SrGd2Al2O7 (I4/mmm): calculated and measured properties

Mean speed of sound: calculated: r2SCAN 4.5 km/s | measured: 4.596 km/s (polycrystal, 95.5% dense, ultrasonic)
Poisson's ratio: calculated: r2SCAN 0.25 | measured: 0.243 (polycrystal, sound velocity)
Shear modulus: calculated: r2SCAN 114 GPa | measured: 108.9 GPa (polycrystal, sound velocity)
Lattice constant a: calculated: PBEsol 3.703 Å; PBE+U 3.743 Å | measured: 3.707 Å (Sr3Ti2O7 type, powder); 3.71 Å (X-ray diffraction)
Bulk modulus: calculated: r2SCAN 188 GPa | measured: 174.5 GPa (polycrystal, sound velocity)
Lattice constant c: calculated: PBEsol 19.58 Å; PBE+U 19.91 Å | measured: 19.78 Å (X-ray diffraction); 19.8 Å (Sr3Ti2O7 type, powder)
Young's modulus: calculated: r2SCAN 286 GPa | measured: 257.9 GPa (polycrystal, 95.5% dense, sound velocity)